DFT results

We ran HSE06 on CsWO₃F (#8) and found that its calculated least direct gap is 4.32 eV.
When CuNbS₂ (#186) is calculated with HSE06, the calculated least direct gap is 1.66 eV, the density is 5.61 g/cm³ and the energy above competing phases is 6 meV/atom.
When magnesium tin nitride (#122) is calculated with HSE06, the calculated least direct gap is 2.23 eV, the density is 5.13 g/cm³ and the energy above competing phases is 24 meV/atom. In the lab, MgSnN2 (alloy, Fm-3m) shows a band gap of 2.3 eV.
We ran HSE06 on tetragonal CsPb₂Cl₅ and found that its calculated least direct gap is 4.95 eV.